With PBEsol, we obtain for Mg3Pd [Pm-3m, No. 221] an elastic constant C44 of 56.91 GPa and an isotropic Poisson ratio (VRH) of 0.298. With r2SCAN, we obtain for Cu2TaN2Br [P-6m2] (remark: doubtful: it includes the strain energy of another functional's geometry) an enthalpy of formation of -0.19 eV/atom. Calculations on TiTa2IrCo8 [Cm] (+1% biaxial strain in the (001) plane) with PBE yield a density of states within about 0.4 eV of the Fermi energy of 1.163 states/eV per atom, an E_strained − E_unstrained of 3.810 meV/atom and a mean in-plane stress (negative in compression) of 5.058 GPa. With PBE, we obtain for GeNiPdSi [Pmm2, No. 25] (at 1.5 GPa) a density of states within about 0.2 eV of the Fermi energy of 0.311 states/eV per atom and an average Fermi velocity of 6.176 10⁵ m/s. Calculations on Heusler AlMnNi2 (-1.5% uniaxial strain along [001]) with SevenNet-0 (machine-learned potential) yield an E_strained − E_unstrained of 0.199 meV/atom and a stress along the uniaxial loading direction (positive for tension) of -0.385 GPa. With GW (G0W0@PBE), we obtain for K2Te [P63/mmc] a calculated smallest valence-to-conduction band gap at the same k-point of 3.001 eV. With rev-vdW-DF2, we obtain for wurtzite boron monophosphide a V/N of 11.8 Å³/atom. As measured, BP (F-43m) has a volume of 11.68 Å³/atom (diffraction). Calculations on a nanosheet of GaInSe2 (on the lattice of InGaS2) with PBEsol (remark: doubtful) yield an electron affinity (EA) of 3.59 eV. With optB88-vdW, we obtain for CdNb2S7Zn [C2, No. 5] (-1.5% biaxial strain in the (001) plane) (remark: doubtful) an average electron effective mass of 1.35 m0. With optB88-vdW, we obtain for CoAg2Cu [P2/m] (+0.8% biaxial strain in the (010) plane) a density of states within about 0.2 eV of the Fermi energy of 0.887 states/eV per atom, an average Fermi velocity of 3.001 10⁵ m/s, a spin polarization near the Fermi level of -65.69 % and a largest local magnetic moment (spin contribution) of 1.507 Bohr magnetons. With PBE, we obtain for AgRu2Ta [Fm-3m, No. 225] a V/N of 15.7 Å³/atom. With Stillinger-Weber (force field), we obtain for SSeZn2 [Cm, No. 8] (-1% biaxial strain in the (100) plane) an E_strained − E_unstrained of 2.087 meV/atom and a mean in-plane stress (negative in compression) of -1.570 GPa.